{"compound": "CaFAt", "system": "Sb_Ca in a sheet, substituted fraction x = 1/8", "method": "r2SCAN", "lattice constant a [Å]": 4.124, "height between the outermost atoms [Å]": 6.171, "mean distance from the doped site to its 4 nearest neighbours [Å]": 3.082, "change in area per atom [%]": 2.890}
{"compound": "wolframite-type MoMgO4", "system": "Pd_Mg, substituted fraction x = 1/4", "method": "DSH", "calculated widest gap near the Fermi level [eV]": 3.893, "calculated gap between filled and empty levels [eV]": 3.893, "net spin moment of the cell [μB]": 2, "largest spin moment on one atom [μB]": 1.496, "measured": "MoMgO4 (C2/m): optical gap 4.97 eV (the energy at which the edge's Urbach tails converge, from 100 to 500 K, by optical absorption, on a single crystal)"}
{"compound": "Li2MgTiO4", "space_group": "I-4m2", "system": "(100) surface, 6.0 Å film", "method": "MACE-MPA-0 (machine-learned potential)", "surface energy [J/m²]": 0.72}
{"compound": "SnGe3", "space_group": "Cmcm", "system": "neutral Sn vacancy, 32-atom cell, Ge-rich", "method": "rSCAN", "remark": "doubtful: it includes the strain energy of another functional's geometry", "formation energy [eV]": 2.83}
{"compound": "Sr2IrPt3Al4", "space_group": "P-4m2", "system": "neutral Pt vacancy (4-fold site), 30-atom cell", "method": "r2SCAN", "mean outward shift of the defect site's first shell of neighbours [Å]": -0.164, "largest shift of a host atom [Å]": 0.185}
{"compound": "orthorhombic perovskite CrYbO3", "system": "S_O (5-fold site), substituted fraction x = 1/24", "method": "r2SCAN", "remark": "4f levels left out; 4f moments left out", "net spin moment of the cell [μB]": 24, "largest spin moment on one atom [μB]": 2.829}
{"compound": "VNi8", "space_group": "I4/mmm", "system": "(101) surface, 9.4 Å film", "method": "r2SCAN", "remark": "doubtful", "surface energy [J/m²]": 2.77}
{"compound": "Nb2CSe2", "space_group": "#166", "system": "atomically thin sheet, thickness of 3 layers", "method": "LDA", "density of states within about 0.2 eV of the Fermi level [states/eV per atom]": 0.238}